DFT results

[DFT-r2SCAN] Sn2TaZrS8 (space group No. 12): cell volume per atom = 24 Å³ per atom
[HISS] PbGe8Si3 (space group P3m1), +2.25% shear strain between [1-100] and [11-20] (remark: doubtful: the k-mesh, or the interpolation on it, may be too coarse): elastic strain energy = 3.057 meV per atom, shear stress σ_s = 1.738 GPa
[r²SCAN-L] Be5SSe4 (space group No. 160): enthalpy of formation = -0.9 eV atom⁻¹
[DFT-r2SCAN] WMoNi2Ge4Si4 (space group No. 21), on the lattice of Ti2MoWGe4Si4 (remark: doubtful: the cells may differ in a second way, such as a distortion that only some of them made, so their differences needn't come from the stated change): frequency of the lowest Γ-point optical mode (negative values denote imaginary frequencies) = -110.3 1/cm
[PET-OMAD-S (machine-learned potential)] BaCaSn2Te4 (space group P2/m): frequency of the lowest Γ-point optical mode (negative values denote imaginary frequencies) = 41.32 1/cm
[DFT-HSE06] Pd4Hf3Lu (space group No. 8): calculated E_gap = 0.0 eV
[PET-OMAD-S (machine-learned potential)] InAuZr (space group No. 186): enthalpy of formation = -0.5 eV atom⁻¹
[DFT-r2SCAN] SnCdPbMgTe4 (space group No. 10): enthalpy of formation = -0.5 eV atom⁻¹
[PET-OMat-S+D3(BJ) (machine-learned potential)] RbBaAs (space group P4/nmm) (remark: without LO-TO splitting): maximum zone-center phonon frequency (no LO-TO splitting) = 121 1/cm
[DFT-PBEsol] Ga2Ag2Ba (space group No. 139): bulk modulus K = 60 GPa
[vdW-DF2] CoPdO2 delafossite, +2.4% biaxial strain in the (0001) plane: frequency of the lowest Γ-point optical mode (negative values denote imaginary frequencies) = 145.8 1/cm
[DFT-HSE06] SnIn2S5 (space group No. 1), on the lattice of In2SnSe5: calculated direct band gap = 2.415 eV
[rev-vdW-DF2] InS (space group No. 160), -1.2% biaxial strain in the (0001) plane: cell volume per atom = 26 Å³ per atom; vs measured: unstrained InS (Pnnm): volume = 23.29 Å³/atom (diffraction)
[HISS] ScMoV4 (space group F-43m), on the lattice of ScMoCr4: density of states within about 0.2 eV of the Fermi energy = 1.359 states/eV per atom
[rVV10] HfSeTe (space group No. 164): density of states within about 0.2 eV of the Fermi energy = 0.251 states/eV per atom
[PET-OMat-S (machine-learned potential)] Cu2AuNi (space group No. 160): bulk modulus K = 152 GPa
[MACE-MPA-0+D3(BJ) (machine-learned potential)] CsRbCdZn2O4 (space group Cm): Hill-averaged shear modulus G_H = 12.09 GPa, isotropic Young's modulus in the Voigt–Reuss–Hill (VRH) scheme = 33.44 GPa, frequency of the highest optical mode at Γ in the computed cell = 450.6 1/cm, ν_H = 0.383, longitudinal acoustic velocity (polycrystalline average) = 3.342 km s⁻¹, polycrystalline shear wave velocity = 1.454 km s⁻¹
[DFT-PBEsol] Ag2RaCl6 (space group No. 71): length of lattice vector a = 5.268 angstrom, b-axis lattice constant = 5.670 angstrom, c = 15.86 angstrom, theoretical density = 4.589 g/cm3, avg. NN distance r_NN = 2.504 angstrom
[r²SCAN+rVV10] AuFeBa2N (space group No. 123): cell volume per atom = 25 Å³ per atom
[DFT-r2SCAN] BaInAl2Ge (space group Imm2): enthalpy of formation = -0.3 eV atom⁻¹
[optB88-vdW] Mo2S3Te (space group No. 6): calculated direct band gap = 1.369 eV
[DFT-PBEsol] Ga3Al3P4Sb2 (space group Pmm2): cell volume per atom = 23 Å³ per atom
[DFT-PBEsol] CaLuZn (space group I4mm) (remark: without LO-TO splitting): maximum zone-center phonon frequency (no LO-TO splitting) = 162 1/cm
[vdW-DF-cx] 3R-MoS2, at 4 GPa: cell volume per atom = 16 Å³ per atom; vs measured: MoS2 (R3m) at ambient pressure: volume = 17.73 Å³/atom (diffraction)